Simulation summary

* MgHg2ZnSe4 (Pmm2): PBEsol bulk modulus K 53 GPa
* CoTiAl2 (P4/mmm): PET-OMat-S (machine-learned potential) bulk modulus K 131 GPa
* CdBrI (P3m1, #156): rev-vdW-DF2 bulk modulus K 19 GPa
* 4H-Si: MEAM (force field) bulk modulus K 101 GPa; vs observed: Si (diamond, Fd-3m): bulk modulus = 99 GPa
* Si3Sb4 (P6_3/m, #176): PET-OMAD-S (machine-learned potential) bulk modulus K 36 GPa
* Rb2AgInBr6 (Fm-3m, #225): PBEsol bulk modulus K 29 GPa
* MgCdSc4O8 (F-43m, #216): PBEsol bulk modulus K 153 GPa
* Ta6PtAl (Pm-3, #200): PET-OMat-S (machine-learned potential) bulk modulus K 184 GPa
* PtAg5 (P-3m1, #164): EAM (force field) bulk modulus K 118 GPa
* LiGaO2 (P41212): MACE-MPA-0 (machine-learned potential) bulk modulus K 85 GPa
* CuSbS2 (R-3m, #166): PET-OMat-S (machine-learned potential) bulk modulus K 73 GPa; vs observed: CuSbS2 (Pnma): bulk modulus = 49 GPa (single crystal, synchrotron single-crystal XRD in neon)
* Mn2CoNi5 (Pmmm, #47): MEAM (force field) bulk modulus K 179 GPa